Ga3BP4 (P-4m2), Pmm2 order by PBEsol → energy relative to the P4̄m2 ordering 0.046 meV/atom
bcc Au by r2SCAN (remark: doubtful) → volume per atom 17.6 Å^3/atom; vs measured: Au (Fm-3m): volume 16.96 Å³/atom (diffraction)
PbSn₂Se₃ (Immm, #71), under biaxial strain of +2.25% in the (001) plane by LDA → calculated E_g 0.00 eV
NiCu2Sn4 (R-3m) by r2SCAN → a-axis lattice constant 4.208 angstrom, c-axis length 26.66 angstrom, ρ_calc 8.052 g/cc, average nearest-neighbor distance 2.582 angstrom, min. Ni–1NN distance 2.486 angstrom, maximum distance from Ni to its first-shell neighbors 2.663 angstrom
Sr₄RhAg₃ (R3̄m, #166) by HSE06 → volume per atom 28.9 Å^3/atom
ordered ZrI₂Br₀.₅Cl₀.₅ (Pm, #6), P = 1.5 GPa by HSE12s → calculated E_g 0.64 eV
Hf₃Ta₂N₅ (C2/m, #12), (001) in-plane biaxial strain of +3.6%, no out-of-plane cell relaxation by r2SCAN → average nearest-neighbor distance 2.230 angstrom, min. Ta–1NN distance 2.231 angstrom, maximum distance from Ta to its first-shell neighbors 2.409 angstrom
RhCo3Ni (Imm2) by MACE-MPA-0 (machine-learned potential) → bulk modulus B_0 216 GPa
Hf₂Ni₂Au (P4/mbm, #127), under biaxial strain of -3% in the (100) plane by LAK → D(E) averaged from about 0.2 eV below to about 0.2 eV above E_F 0.451 states/eV per atom
ordered CoSi₁.₅Ge₀.₅ (Pn3̄m, #224) by HSE06 → D(E) averaged from about 0.4 eV below to about 0.4 eV above E_F 0.238 states/eV per atom
PtZn₈ (I4/mmm, #139), cell parameters taken from PtAu₈ by PBEsol → D(E) averaged from about 0.2 eV below to about 0.2 eV above E_F 0.350 states/eV per atom, elastic stiffness c11 -7.94 GPa, elastic stiffness c12 73.38 GPa, elastic stiffness c13 13.65 GPa, elastic stiffness c33 44.84 GPa, elastic stiffness c44 -43.76 GPa
Ge₂SiN₄ (Fd3̄m, #227), under biaxial strain of -2.25% in the (001) plane by PBEsol → ε(0) 15.2
TaAg3 (Fm-3m) by r2SCAN → formation energy from the elements 0.49 eV per atom
RuI₃ (C2/m, #12) by rVV10 → D(E) averaged from about 0.2 eV below to about 0.2 eV above E_F 1.149 states/eV per atom, degree of spin polarisation around E_F -42.78 %, G_VRH 10.73 GPa, VRH-averaged elastic modulus E 27.53 GPa, maximum local spin moment 0.599 μ_B, Poisson's ratio (Voigt–Reuss–Hill average) 0.283
LiGaC₄N₄ (P4̄3m, #215) by WC → volume per atom 21.1 Å^3/atom
Ca₂LaInS₄ (Cmmm, #65) by TM (remark: doubtful: it includes the strain energy of another functional's geometry) → energy relative to the P2/m ordering -5.341 meV/atom
NiAgCuAl (Pmmm, #47) by HSE06 (remark: doubtful: it includes the strain energy of another functional's geometry) → formation energy from the elements -0.15 eV per atom
InGaPAs (Pmm2), -0.8% biaxial strain in the (001) plane by HSE06 → maximum distance from In to its first-shell neighbors 2.600 angstrom, ε_⊥ (normal to the (001) plane) 0.724 %
LiMgFeO₃ (Imm2, #44), uniaxial strain ε = +1.5% along [001] by r2SCAN → a-axis lattice constant 2.952 angstrom, b 4.061 angstrom, c-axis length 9.055 angstrom, ρ_calc 4.134 g/cc, average nearest-neighbor distance 2.031 angstrom, min. O–1NN distance 2.027 angstrom
Ga₂PtNiN (P4/mmm, #123), P = 10 GPa by HSE06 → volume per atom 11.9 Å^3/atom
WSBr₄ (P1̄, #2) by HSE06+D3 (remark: doubtful) → harmonic average of the effective mass of holes over crystal directions 3.417 m0
Au₇In₂Ga₂ (C2/m, #12), P = 5 GPa by r2SCAN → volume per atom 19.0 Å^3/atom
TiNi2Al (Fm-3m) by TM → calculated E_g 0.00 eV; vs measured: band gap 0 eV (Heusler, a metal, no gap)
VCo₂Al (P4/mmm, #123) by MACE-MPA-0 (machine-learned potential) → G_VRH 47.93 GPa, VRH-averaged elastic modulus E 132.2 GPa, elastic stiffness c11 194.2 GPa, elastic stiffness c12 177.4 GPa, elastic stiffness c13 170.3 GPa, elastic stiffness c33 219.8 GPa